{"compound": "RuO2", "space_group": "P42/mnm", "method": "PBE0", "μ_spin(Ru) [μB]": 1.08}
{"compound": "nine-layer rhombohedral BaRuO3", "method": "LAK", "μ_spin(Ru) [μB]": 1.25}
{"compound": "B2 RuGa", "space_group": "Pm-3m", "method": "HSEsol", "μ_spin(Ru) [μB]": 0.22}
{"compound": "layered perovskite Sr2RuO4", "space_group": "I4/mmm", "method": "revPBE", "μ_spin(Ru) [μB]": 0.61}
{"compound": "Ba4 O10 Ru3", "space_group": "Cmce", "method": "r²SCAN", "μ_spin(Ru) [μB]": 1.08, "observed": "ordered moment 1 μB (for Ru, roughly, the largest, on the Ru at the trimers' ends)"}